Computed values

When ordered Hg0.8Cd0.2S (space group P3m1) is calculated with HSE, the theoretical electronic band gap is 0.66 eV.
We ran r²SCAN on Re3RuC2 (space group Pmn21) and found that its volume is 11.4 Å³ per atom.
When Cu2CdSiS4 (space group Pmn21) is calculated with r²SCAN, the magnetic moment per atom is 0.00 μ_B/atom.
We ran r2SCAN+rVV10 on CsMgAlTe3 (space group C2/c) and found that its mass per unit volume is 4.20 g/cm3, its E_compound − E_competing phases is 2 meV atom⁻¹ and its E_coh per atom is 3.32 eV atom⁻¹.
We ran r²SCAN on the (013) surface of Be11NiSe12 (space group Fdd2) and found that its E_surf is 0.30 J/m^2.
We ran r²SCAN on ScZr2Au2 (space group I4/mmm) and found that its volume is 20.4 Å³ per atom.
We ran r²SCAN on Co5Pt4Ga3(100) (space group C2/m) and found that its WF is 4.86 eV.
When the (010) surface of Sc4Bi3Te (space group Cmmm) is calculated with r²SCAN, the non-dissociative N2 adsorption energy with the r2SCAN functional is -0.69 eV.
When orthorhombic PrGaO3 is calculated with HSE (remark: 4f levels left out), the theoretical direct band gap is 5.57 eV and the bandgap calculated with spin–orbit coupling (SOC) is 5.52 eV.
When Sc2Be3C3 (space group P63/mcm) is calculated with r²SCAN, the mass per unit volume is 3.03 g/cm3, the E_compound − E_competing phases is 248 meV atom⁻¹ and the E_coh per atom is 5.55 eV atom⁻¹.
We ran r2SCAN+rVV10 on Zn7GeF16 (space group Pm) and found that its self-trapped hole (STH) binding energy is 1.48 eV and its depth of the hole polaron level is 2.93 eV.
We ran r²SCAN on Be2GaVN4 (space group I-42m) and found that its heat of formation is -0.97 eV atom⁻¹.
When CoGaB (space group Cmmm) is calculated with r²SCAN, the magnetic moment per atom is 0.00 μ_B/atom.
We ran r²SCAN on Y2GeO5 (space group C2/c) and found that its smallest principal value of the conduction-band effective mass tensor is 0.45 m_e, its heaviest principal electron mass is 0.53 m_e, its energy of the next band above the CBM at the same k-point, relative to the CBM is 1.19 eV, its smallest splitting between the lowest and next conduction bands near the conduction band minimum is 1.07 eV, its energy separation between the CBM and the opposite-spin conduction band edge is 0.00 eV and its hole effective mass in the lightest direction is 1.49 m_e.
When PbZr3O2 (space group P63/mmc) is calculated with r²SCAN, the elastic shear modulus is 34 GPa and the Young's modulus is 94 GPa.
We ran r²SCAN on Bi2(SO4)2(S2O3) (space group Cc) and found that its theoretical electronic band gap is 4.01 eV.
When the (001) surface of RbNaSnGeO5 (space group P21/c) (another cut) is calculated with r²SCAN, the E_surf is 0.44 J/m^2.
When Cu3Sb (space group P-3) is calculated with r²SCAN, the heat of formation is 0.11 eV atom⁻¹. As measured, Cu3Sb (phase not stated) has a formation enthalpy of -2.5 kcal/mol (298 K).
We ran HSE on KHTe2O6F2 (space group P1) and found that its theoretical direct band gap is 3.55 eV and its bandgap calculated with spin–orbit coupling (SOC) is 3.55 eV.
When Y3ZrN4 (space group Pm-3m) is calculated with r²SCAN, the bulk modulus K is 192 GPa.
When Cs2YCuP2 (space group P-4m2) is calculated with r2SCAN+rVV10, the heat of formation is -0.78 eV atom⁻¹.
When NdIr2Si2 (space group I4/mmm) is calculated with r²SCAN, the heat of formation is -1.14 eV atom⁻¹.
We ran r²SCAN on Sc4ZrN4 (space group C2/m) and found that its volume is 13.0 Å³ per atom.
We ran r²SCAN on RbLuO2 (space group P63/mmc) and found that its volume is 16.2 Å³ per atom. Measurements on RbLuO2 (R-3m) find a volume of 15.98 Å³/atom (diffraction).
When Cu2HgSnTe3Se (space group Cm) is calculated with r2SCAN+rVV10 (remark: 25% if the elements aren't told apart), the relative area of the most exposed facet family in the Wulff construction is 16 %.
When Ca2PbZrO6 (space group R-3) is calculated with r²SCAN, the heat of formation is -2.77 eV atom⁻¹.
When scheelite SrWO4 (space group I41/a) is calculated with r2SCAN+U, the heat of formation is -2.83 eV atom⁻¹. Experiment gives it a formation enthalpy of -1639.7 kJ/mol (tetragonal, 298 K).
When LiCu2PS4 (space group Pmn21) is calculated with HSE, the theoretical direct band gap is 2.95 eV, the mass per unit volume is 3.33 g/cm3 and the E_compound − E_competing phases is -5 meV atom⁻¹.
We ran HSE on Cu2V4O11 (space group C2/m) and found that its magnetic moment per atom is 0.00 μ_B/atom.
We ran r²SCAN on Ba3IrO6 (space group R-3c) and found that its bulk modulus K is 80 GPa.
When Sc3Hf4N8 (space group R-3m) is calculated with r²SCAN, the mass per unit volume is 8.98 g/cm3, the E_compound − E_competing phases is 109 meV atom⁻¹, the E_coh per atom is 6.99 eV atom⁻¹ and the density of states at the Fermi level is 0.08 per eV per atom.
We ran HSE on In32P31I (space group P-43m) and found that its theoretical electronic band gap is 0.00 eV.